Within PET-OMAD-S (machine-learned potential), KAg2NbS4 [I-42m] (remark: doubtful: it relaxed to a cell whose proportions differ from the given one's by over 8%) is found to have a volume of 23.9 Å³ per atom.
Within r2SCAN+D3(BJ), GaSe [P-6m2] is found to have a volume of 24.5 Å³ per atom. Experimentally, it has a volume of 24.14 Å³/atom (diffraction).